Crystal & Symmetry & Method & V/N [A^3/atom] & measured \\
\hline
Ra2Sc2O5 & Pbam & DFT (r2SCAN) & 16.4 & - \\
PbZr$_3$Si$_4$O$_{16}$ & C222 & r2SCAN+rVV10 & 11.0 & - \\
Bi$_2$MgZrO$_6$ & R3 & DFT (r2SCAN) & 13.7 & - \\
TlCuIn2Se4 & R3m & DFT (r2SCAN) & 24.8 & - \\
GdLu$_2$Cd$_3$ & P4/mmm & DFT (r2SCAN) & 25.0 & - \\
YPd2Sn & Fm-3m & r2SCAN+rVV10 & 19.0 & volume 18.96 Å³/atom (diffraction) \\
LiRuGe & Cmcm & DFT (r2SCAN) & 14.4 & - \\
NiInAsO$_6$ & P-31c & r2SCAN+rVV10 & 10.2 & - \\
C49 ZrSi$_2$ & - & DFT (r2SCAN) & 16.8 & volume 16.79 Å³/atom (diffraction) \\
LiBaPd & P4/nmm & DFT (r2SCAN) & 26.1 & - \\
HgBeO$_2$ & Cccm & r2SCAN+rVV10 & 16.3 & - \\
La$_3$CuGeS$_7$ & P6$_3$ & DFT (r2SCAN) & 22.9 & volume 22.41 Å³/atom (296 K, diffraction) \\
YNiP & I4$_1$md & DFT (r2SCAN) & 16.8 & - \\
NpAu2Si2 & I4/mmm & DFT (r2SCAN) & 18.8 & volume 18.44 Å³/atom (diffraction) \\
MgAlF$_5$ & C2/c & DFT (r2SCAN) & 11.2 & - \\
xenotime YPO$_4$ & I4$_1$/amd & DFT (r2SCAN) & 12.0 & volume 11.87 Å³/atom (diffraction) \\
EuGa$_2$H$_2$ & P-3m1 & DFT (r2SCAN) & 14.7 & - \\
RhCuSn & P6$_3$/mmc & DFT (r2SCAN) & 15.2 & - \\
Mo$_2$Ga$_2$C & P6$_3$/mmc & DFT (r2SCAN) & 14.4 & - \\
MgAs$_2$O$_6$ & P-31m & DFT (r2SCAN) & 10.0 & - \\
Pd$_3$Ga$_4$Sn$_3$ & Im-3m & r2SCAN+rVV10 & 18.9 & - \\
Ni$_{2}$TbP$_{2}$ & I4/mmm & DFT (r2SCAN) & 13.9 & volume 14.01 Å³/atom (diffraction) \\
Pb$_7$CuI$_{16}$ & C2/m & rev-vdW-DF2 & 41.2 & - \\
Li$_2$PtSi$_3$ & P6$_3$/mmc & BEEF-vdW & 14.6 & - \\